Simulation summary

| formula | space group | system | theory | calculated bandgap [eV] | measured |
|---|---|---|---|---|---|
| zinc-blende cadmium(II) sulfide | - | - | PBE0 | 2.9 | band gap = 2.42 eV (sphalerite, 298 K) |
| cubic strontium monoselenide (SrSe) | Fm3̄m | on the lattice of SrS | PBE | 1.9 | unstrained SrSe (NaCl type, Fm-3m): optical gap = 3.73 eV (300 K, absorption edge) |
| stishovite (silicon(IV) oxide) | - | - | PBE | 5.5 | optical gap = 8.75 eV (single crystal, 290 K, optical absorption threshold) |
| NiAs-type SnCu | - | -1.2% biaxial strain in the (0001) plane | PBE+D3(BJ)+SOC | 0.0 | - |
| B1 common salt | - | at 2 GPa | SCAN | 6.3 | NaCl (Fm-3m) at ambient pressure: band gap = 9.0 eV (approximate value) |
| D022 TiAl3 | I4/mmm | -0.8% uniaxial strain along [001] | LDA | 0.0 | unstrained TiAl3 (phase not stated): band gap = 0 eV (metallic, no gap) |
| w-BN | P63mc | - | AM05 | 5.1 | BN (h-BN, P63/mmc): band gap = 5.9 eV (approximate) |
| rhombohedral LiYS₂ | R3̄m | - | HSE06@PBE | 2.9 | - |
| trigonal BAl₂P₂As | P3m1 | - | PBEsol | 0.9 | - |
| LiMgAs | F-43m | at 20 GPa | HSE03 | 1.5 | - |
| sphalerite zinc telluride | - | at 3 GPa | HSE06@PBE | 2.5 | ZnTe (zinc blende, F-43m) at ambient pressure: band gap = 2.25 eV |
| orthorhombic silicon(IV) sulfide | - | +3.6% uniaxial strain along [100] | GW (G0W0 from LDA) | 4.3 | - |
| cubic TiOS | P2₁3 | - | HSE06 | 2.4 | - |
| cristobalite-type BAsO4 | I-4 | at 5 GPa | HSE06+D3(BJ) | 6.5 | - |
| cubic magnesium monoxide (MgO) | Fm3̄m | +2% biaxial strain in the (111) plane | PBE | 4.3 | unstrained MgO (Fm-3m): band gap = 7.8 eV (direct) |
| D022-TiGa3 | I4/mmm | +1% biaxial strain in the (001) plane, other dimensions held | LDA | 0.0 | unstrained TiGa3 (tetragonal, I4/mmm): band gap = 0 eV (a metal, no gap) |
| cubic dilithium oxide (Li₂O) | Fm3̄m | +2.25% shear strain between [001] and [110] | GW (G0W0 from PBE) | 7.3 | unstrained Li2O (Fm-3m): optical gap = 6.6 eV (optical absorption) |
| orthorhombic WMoCSi | Pmm2 | - | PBE | 0.0 | - |
| trigonal HfWSi | P3m1 | - | revPBE | 0.0 | - |
| YAuO2 | P63/mmc | on the lattice of ScAuO2 | GW (G0W0 from PBE) | 2.7 | - |
| tetragonal ordered In₀.₅Ga₀.₅N | P4̄m2 | -1% biaxial strain in the (110) plane | HSE06@PBE | 1.3 | In0.5Ga0.5N (alloy, wurtzite, P63mc): band gap = 1.75 eV (film, 295 K, optical absorption) |
| orthorhombic WNbC₂ | Pmm2 | on the lattice of WVC2 | PBE | 0.0 | - |
| rhombohedral Y₂Si | R3̄m | - | PW91 | 0.0 | - |
| anatase titanium(IV) oxide | I4₁/amd | - | HSEsol | 3.5 | band gap = 3.18 eV (anatase) |